How well do first-principles methods describe C14H16N2O8Zn (P-1)?

### Volume
| source | value | notes |
|---|---|---|
| r2SCAN+rVV10 | 8.55 Å³/atom | calculated |
| expt. | 9.07 Å³/atom | 223 K, diffraction |